Calculated properties

Crystal; Space group; Case; Theory; Remark; Result; experimental value
hexagonal NaH3F4; P6322; -; HSE; -; calculated electronic band gap 9.6 eV; -
cubic La4Mn3O12; Im-3m; -; r²SCAN; -; "ρ 6.79 g/cm3; cohesion energy 6.04 eV per atom"; -
orthorhombic CuInTe2 (copper indium telluride); Pna21; -; GGA-PBE; -; "ρ 5.75 g/cm3; decomposition energy ΔEd (compound minus competing phases) 10 meV/atom; cohesion energy 2.93 eV per atom; Fermi-level density of states 0.004 per eV per atom"; "CuInTe2 (I-42d): cohesive energy = 2.78 eV per atom (mass spectrometry); CuInTe2 (chalcopyrite, I-42d): density = 6.1 g/cm³"
tetragonal MnNbO4; I41md; -; r2SCAN+U; -; "ρ 5.22 g/cm3; decomposition energy ΔEd (compound minus competing phases) 20 meV/atom"; MnNbO4 (rutile, P42/mnm): density = 5.02 g/cm³ (293 K, pycnometry)
monoclinic Li2Ca5B2N6; P2/m; -; r²SCAN; -; E_f -1.1 eV per atom; -
tetragonal Co3O4 (cobalt(II,III) oxide); I-4; transition: Curie; r2SCAN+U fit to orders; -; Curie–Weiss temperature ΘCW from exchange parameters fitted to magnetic orderings -966 K; Co3O4 (spinel, Fd-3m): Curie-Weiss temperature = -115 K
UOF4; R3m; -; r²SCAN; -; mean atomic volume 16 Å3/atom; volume = 15.56 Å³/atom (diffraction)
cubic GdMgPd2; Fm-3m; -; r²SCAN; -; bulk modulus B0 94 GPa; -
orthorhombic Na2CdO2; Pnc2; ion: Na, by: vacancy, directions: 1; a learned potential (on structures that it relaxed and DFT didn't); -; sodium vacancy migration energy Em (machine-learning interatomic potential) 0.43 eV; -
Pt9B; P-31m; -; GGA-PBE; -; total magnetic moment per atom 0.0 μB per atom; -
Sm2O3; R-3c; -; HSE; 4f levels left out; calculated smallest direct gap 5.75 eV; Sm2O3 (cubic, Ia-3): band gap = 5.0 eV
orthorhombic Mn4GeAs3; Pmm2; -; r²SCAN; -; "ρ 6.29 g/cm3; decomposition energy ΔEd (compound minus competing phases) 5 meV/atom; cohesion energy 3.54 eV per atom; Fermi-level density of states 0.40 per eV per atom"; -
RbKPdAs2; Cmcm; -; HSEsol; -; "calculated smallest direct gap 1.77 eV; ρ 4.46 g/cm3; decomposition energy ΔEd (compound minus competing phases) -10 meV/atom"; -
cubic Li2AuIn; F-43m; -; GGA-PBE; -; "ρ 7.73 g/cm3; decomposition energy ΔEd (compound minus competing phases) -65 meV/atom; cohesion energy 2.63 eV per atom; Fermi-level density of states 0.31 per eV per atom"; -
orthorhombic GaSCl; Pca21; -; r2SCAN+rVV10; -; total magnetic moment per atom 0.0 μB per atom; -
tetragonal Ca2DyPt7P3; I-4m2; -; r²SCAN; -; "ρ 12.43 g/cm3; decomposition energy ΔEd (compound minus competing phases) -61 meV/atom; Fermi-level density of states 0.30 per eV per atom"; -